DFT (LDA) gives cubic perovskite YAlO₃ [Pm-3m] a mean electron mass of 0.42 electron masses.
PBE0 predicts that tetragonal RbScF₄ [P4/mbm] has a calculated band gap of 9.30 eV.
DFT-PBEsol predicts that hexagonal Sc₂LuAlO₆ [P-6m2] has a hole mass (harmonic mean over directions) of 1.148 m_e, a shear modulus (Hill average) of 66.25 GPa, a Young's modulus (Hill average) of 176.5 GPa, an elastic constant C11 of 268.5 GPa and an elastic constant C12 of 173.9 GPa.
DFT-PBE predicts that trigonal CrMnBi₂ [P-3m1] (at the lattice parameters of CrMnSb₂) has a mean distance to the nearest neighbour of 2.733 Å and a mean distance from the Bi site to its 6 nearest neighbours of 2.734 Å.
MS2 predicts that sphalerite (ZnS) (biaxially strained by +0.5% in the (111) plane) has a calculated smallest direct gap of 2.441 eV. As measured, unstrained ZnS (sphalerite, F-43m) has a band gap of 3.6 eV.
PET-OMat-S (machine-learned potential) predicts that trigonal AlVC₂ [P3m1] (-1% [0001] uniaxial strain) has a volume of 10.7 Å³ per atom.
DFT-r2SCAN predicts that MgFeO3 [R-3] has a density of states within about 0.2 eV of the Fermi level of 0.586 states/eV per atom, a spin polarisation near the Fermi level of -100 % and a largest spin moment on one atom of 1.762 μB.
DFT-PBE gives PtIr3GeSi3 [Pm] (remark: doubtful: it includes the strain energy of another functional's geometry) an energy of formation of -0.61 eV per atom.
vdW-DF-cx predicts that CuCo2O2S2 [Imma] (+0.5% uniaxial strain along [001]) has a calculated band gap of 0.00 eV.
PW91 gives β-Si₃N₄ [P6₃/m] (initial structure: P63) an energy of formation of -1.25 eV per atom. As measured, Si3N4 (P63/m) has a formation enthalpy of -828 kJ/mol (powder, 298.15 K, fluorine combustion calorimetry).
B3PW91 gives Al2PAs [P-4m2] (on the lattice of Ga2PAs) a calculated smallest direct gap of 2.726 eV.
DFT-r2SCAN gives anatase (TiO₂) a volume of 11.5 Å³ per atom. Experiment gives it a volume of 11.17 Å³/atom (diffraction).